Computed values

At the r²SCAN+rVV10, from the Fermi surface level, NdRu₂Ir₂B₄ in I4₁cd shows a mean plasma frequency of 2.37 eV.

At the PBEsol, from the Fermi surface level, NbNi2Ir in Pmmn shows a mean plasma frequency of 2.25 eV.

According to r²SCAN+rVV10, from the Fermi surface, Hf₄Al₃ in P6/mmm has a mean plasma frequency of 3.53 eV.

At the r²SCAN, from the Fermi surface level, Mo₈P₅ in Pm shows a mean plasma frequency of 2.92 eV.

According to PBE, from the Fermi surface, Y₃Os₂Ge₃ in Cmcm has a mean plasma frequency of 2.05 eV.

According to r²SCAN, from the Fermi surface, TlPbO₃ in R3c has a mean plasma frequency of 2.27 eV.

At the r²SCAN+rVV10, from the Fermi surface level, CaPdN in P4/mmm shows a mean plasma frequency of 2.31 eV.

According to r²SCAN+rVV10, from the Fermi surface, CrB-type niobium monoboride has a mean plasma frequency of 4.94 eV.

According to r²SCAN, from the Fermi surface, Ti6Si2B in P-62m has a mean plasma frequency of 2.99 eV.

At the r²SCAN+rVV10, from the Fermi surface level, AuGe₂SbTe₄ in Cmmm shows a mean plasma frequency of 3.86 eV.

At the r²SCAN, from the Fermi surface level, CsGa₂SnGe₃Te₂ in Amm2 shows a mean plasma frequency of 2.19 eV.

According to r²SCAN, from the Fermi surface, Y₂RuSi₂ in C2/m has a mean plasma frequency of 2.14 eV.

According to r²SCAN+rVV10, from the Fermi surface, Hf₆AlPb₂ in P6̄2m has a mean plasma frequency of 2.81 eV.

According to PBE, from the Fermi surface, ordered Hf₀.₅Ti₀.₅Re in Fm3̄m has a mean plasma frequency of 7.31 eV.

At the r²SCAN, from the Fermi surface level, ScMoC₂ in P6₃/mmc shows a mean plasma frequency of 4.34 eV.

According to r²SCAN, from the Fermi surface, 1T'-tantalum ditelluride has a mean plasma frequency of 2.35 eV. In experiments on it, the plasma energy is 2.83 eV (in the basal plane, 300 K, ab-plane reflectance).

At the r²SCAN, from the Fermi surface level, HfNb₃GaC₃ in P3m1 shows a mean plasma frequency of 1.18 eV.

At the r²SCAN+rVV10, from the Fermi surface level, PdPt2In2Ga in Cmmm shows a mean plasma frequency of 5.75 eV.

At the r²SCAN, from the Fermi surface level, YRuB₂ in Pnma shows a mean plasma frequency of 2.13 eV.

At the r²SCAN+rVV10, from the Fermi surface level, Y3IrI3 in P21/m shows a mean plasma frequency of 1.49 eV.

According to r²SCAN, from the Fermi surface, Ta₄NiGe in I422 has a mean plasma frequency of 2.02 eV.

According to r²SCAN, from the Fermi surface, Mo₂CoB₄ in Immm has a mean plasma frequency of 3.00 eV.

According to r²SCAN+rVV10, from the Fermi surface, La2H5 in R-3m has a mean plasma frequency of 2.82 eV.

According to r²SCAN, from the Fermi surface, PaRuSn in Pnma has a mean plasma frequency of 1.89 eV.